Nb2MoSb (space group Ama2) was studied in r2SCAN, where its G equals 103 GPa, its E equals 263 GPa, its Poisson's ratio ν equals 0.28, its theoretical density equals 9.48 g/cm³, its bulk modulus of elasticity equals 200 GPa and its universal anisotropy index A^U equals 0.14.
Within r2SCAN, Ag2ZrF6 (space group P2_1/c) is found to have a G of 5.1 GPa, an E of 14.0 GPa, a Poisson's ratio ν of 0.37, a theoretical density of 4.59 g/cm³, a bulk modulus of elasticity of 15.6 GPa and a universal anisotropy index A^U of 0.97.
Within r2SCAN, Ag4F3 (space group Amm2) is found to have a G of 13.6 GPa, an E of 38.3 GPa, a Poisson's ratio ν of 0.41, a theoretical density of 7.98 g/cm³, a bulk modulus of elasticity of 68.0 GPa and a universal anisotropy index A^U of 1.4.
Within r2SCAN, Al4Si (space group I4/m) is found to have a G of 27.1 GPa, an E of 74.1 GPa, a Poisson's ratio ν of 0.36, a theoretical density of 2.93 g/cm³, a bulk modulus of elasticity of 91.2 GPa and a universal anisotropy index A^U of 1.3.
Within r2SCAN, Ca2YZn3 (space group P4/mmm) is found to have a G of 28.3 GPa, an E of 70.0 GPa, a Poisson's ratio ν of 0.24, a theoretical density of 4.26 g/cm³, a bulk modulus of elasticity of 44.2 GPa and a universal anisotropy index A^U of 0.74.
Within r2SCAN, Cr3MnPt12 (space group P4/mmm) is found to have a G of 92.7 GPa, an E of 246 GPa, a Poisson's ratio ν of 0.32, a theoretical density of 17.8 g/cm³, a bulk modulus of elasticity of 234 GPa and a universal anisotropy index A^U of 0.30.
Y12Fe6Bi (space group Im-3) was studied in r2SCAN, where its G equals 24.1 GPa, its E equals 62.7 GPa, its Poisson's ratio ν equals 0.30, its theoretical density equals 5.56 g/cm³, its bulk modulus of elasticity equals 52.8 GPa and its universal anisotropy index A^U equals 0.14.
Within r2SCAN, Mn2CoRh9 (space group P4/mmm) is found to have a G of 121 GPa, an E of 308 GPa, a Poisson's ratio ν of 0.27, a theoretical density of 11.2 g/cm³, a bulk modulus of elasticity of 226 GPa and a universal anisotropy index A^U of 0.63.
Within r2SCAN, MgNi7 (space group Fm-3m) is found to have a G of 87.6 GPa, an E of 226 GPa, a Poisson's ratio ν of 0.29, a theoretical density of 8.18 g/cm³, a bulk modulus of elasticity of 181 GPa and a universal anisotropy index A^U of 1.3.
Within r2SCAN, ZnAl4As4Se (space group R3m) is found to have a G of 41.7 GPa, an E of 105 GPa, a Poisson's ratio ν of 0.26, a theoretical density of 4.01 g/cm³, a bulk modulus of elasticity of 73.2 GPa and a universal anisotropy index A^U of 0.56.
BaMnP2O7 (space group P2_1/c) was studied in r2SCAN+U, where its G equals 32.3 GPa, its E equals 82.3 GPa, its Poisson's ratio ν equals 0.27, its theoretical density equals 3.92 g/cm³, its bulk modulus of elasticity equals 59.1 GPa and its universal anisotropy index A^U equals 0.50.
Within r2SCAN, RbHoO2 (space group R-3m) is found to have a G of 54.3 GPa, an E of 136 GPa, a Poisson's ratio ν of 0.25, a theoretical density of 6.98 g/cm³, a bulk modulus of elasticity of 90.5 GPa and a universal anisotropy index A^U of 0.81.
HfZrIn2 (space group P4/mmm) was studied in r2SCAN, where its G equals 57.2 GPa, its E equals 145 GPa, its Poisson's ratio ν equals 0.27, its theoretical density equals 9.58 g/cm³, its bulk modulus of elasticity equals 103 GPa and its universal anisotropy index A^U equals 0.74.
Ba2Pd6SiB (space group R-3m) was studied in r2SCAN, where its G equals 18.0 GPa, its E equals 51.0 GPa, its Poisson's ratio ν equals 0.42, its theoretical density equals 8.28 g/cm³, its bulk modulus of elasticity equals 102 GPa and its universal anisotropy index A^U equals 0.77.
Within r2SCAN, Hf2CoAl8 (space group P4/mmm) is found to have a G of 81.4 GPa, an E of 199 GPa, a Poisson's ratio ν of 0.22, a theoretical density of 5.92 g/cm³, a bulk modulus of elasticity of 120 GPa and a universal anisotropy index A^U of 0.02.
Within r2SCAN, Sc3Ti (space group P6_3/mmc) is found to have a G of 31.7 GPa, an E of 81.2 GPa, a Poisson's ratio ν of 0.28, a theoretical density of 3.31 g/cm³, a bulk modulus of elasticity of 61.7 GPa and a universal anisotropy index A^U of 0.02.
HfRh4Zn2Al (space group P4/mmm) was studied in r2SCAN, where its G equals 93.6 GPa, its E equals 243 GPa, its Poisson's ratio ν equals 0.30, its theoretical density equals 11 g/cm³, its bulk modulus of elasticity equals 203 GPa and its universal anisotropy index A^U equals 0.13.
Within r2SCAN, HfZrNiRh (space group F-43m) is found to have a G of 36.9 GPa, an E of 103 GPa, a Poisson's ratio ν of 0.40, a theoretical density of 10.6 g/cm³, a bulk modulus of elasticity of 165 GPa and a universal anisotropy index A^U of 0.17.
C24H30B2N2O2 (space group P-1) was studied in r2SCAN+rVV10, where its G equals 5.7 GPa, its E equals 14.7 GPa, its Poisson's ratio ν equals 0.30, its theoretical density equals 1.35 g/cm³, its bulk modulus of elasticity equals 12.0 GPa and its universal anisotropy index A^U equals 1.6.
PdAu2 (space group I4/mmm) was studied in r2SCAN, where its G equals 28.0 GPa, its E equals 79.5 GPa, its Poisson's ratio ν equals 0.42, its theoretical density equals 16.7 g/cm³, its bulk modulus of elasticity equals 163 GPa and its universal anisotropy index A^U equals 3.6.
Zr2Mo2C3 (space group C2/m) was studied in r2SCAN, where its G equals 115 GPa, its E equals 294 GPa, its Poisson's ratio ν equals 0.27, its theoretical density equals 7.40 g/cm³, its bulk modulus of elasticity equals 212 GPa and its universal anisotropy index A^U equals 1.0.
niobium nitride (NbN) (space group P-62m) was studied in r2SCAN, where its G equals 177 GPa, its E equals 444 GPa, its Poisson's ratio ν equals 0.25, its theoretical density equals 7.75 g/cm³, its bulk modulus of elasticity equals 300 GPa and its universal anisotropy index A^U equals 0.12. Experimentally, NbN (hexagonal epsilon, P63/mmc) has a shear modulus of 201 GPa (ceramic, 300 K, ultrasonic measurements) and a Young's modulus of 510 GPa (ceramic, 300 K, ultrasonic measurements). Experimentally, NbN (hexagonal epsilon-NbN, P63/mmc) has a Poisson's ratio of 0.272 (ceramic, 300 K, ultrasonic interferometry) and a bulk modulus of 373.3 GPa (ceramic, 300 K, ultrasonic interferometry). Experimentally, NbN (δ, cubic, B1 (rock-salt), Fm-3m) has a density of 8.47 g/cm³ (calculated from X-ray lattice constants).
pyrite-type MgSe2 (space group Pa-3) was studied in r2SCAN, where its G equals 33.6 GPa, its E equals 83.7 GPa, its Poisson's ratio ν equals 0.25, its theoretical density equals 4.46 g/cm³, its bulk modulus of elasticity equals 54.9 GPa and its universal anisotropy index A^U equals 0.00.
Within r2SCAN, Sc5Ta (space group Amm2) is found to have a G of 36.6 GPa, an E of 93.6 GPa, a Poisson's ratio ν of 0.28, a theoretical density of 4.87 g/cm³, a bulk modulus of elasticity of 70.6 GPa and a universal anisotropy index A^U of 0.14.
Within r2SCAN, Y5AuZn4 (space group P4/mmm) is found to have a G of 38.2 GPa, an E of 96.9 GPa, a Poisson's ratio ν of 0.27, a theoretical density of 6.60 g/cm³, a bulk modulus of elasticity of 70.0 GPa and a universal anisotropy index A^U of 0.35.
Within r2SCAN, EuPdPb2 (space group Cmcm) is found to have a G of 19.8 GPa, an E of 53.2 GPa, a Poisson's ratio ν of 0.34, a theoretical density of 10.8 g/cm³, a bulk modulus of elasticity of 56.4 GPa and a universal anisotropy index A^U of 1.4.
Within r2SCAN, La3Zn4Si2 (space group C2/m) is found to have a G of 40.1 GPa, an E of 101 GPa, a Poisson's ratio ν of 0.26, a theoretical density of 5.92 g/cm³, a bulk modulus of elasticity of 69.5 GPa and a universal anisotropy index A^U of 0.90.
Within r2SCAN, CaCr6S8 (space group R-3) is found to have a G of 31.0 GPa, an E of 78.7 GPa, a Poisson's ratio ν of 0.27, a theoretical density of 3.68 g/cm³, a bulk modulus of elasticity of 54.5 GPa and a universal anisotropy index A^U of 1.1.
TaW2MnB4 (space group Pmm2) was studied in r2SCAN, where its G equals 208 GPa, its E equals 506 GPa, its Poisson's ratio ν equals 0.22, its theoretical density equals 13.2 g/cm³, its bulk modulus of elasticity equals 300 GPa and its universal anisotropy index A^U equals 0.10.
Within r2SCAN, wurtz-kesterite Li2CoSnS4 is found to have a G of 19.0 GPa, an E of 49.6 GPa, a Poisson's ratio ν of 0.30, a theoretical density of 3.13 g/cm³, a bulk modulus of elasticity of 41.9 GPa and a universal anisotropy index A^U of 0.22. Experimentally, it has a density of 3.139 g/cm³ (monoclinic, calculated from X-ray cell).
Within r2SCAN, Ba2AgGa2 (space group C2/m) is found to have a G of 12.8 GPa, an E of 33.1 GPa, a Poisson's ratio ν of 0.30, a theoretical density of 5.46 g/cm³, a bulk modulus of elasticity of 26.6 GPa and a universal anisotropy index A^U of 0.60.
Within r2SCAN+rVV10, Ba3Bi2Se6 (space group C2/m) is found to have a G of 17.3 GPa, an E of 45.7 GPa, a Poisson's ratio ν of 0.32, a theoretical density of 5.99 g/cm³, a bulk modulus of elasticity of 42.1 GPa and a universal anisotropy index A^U of 0.78.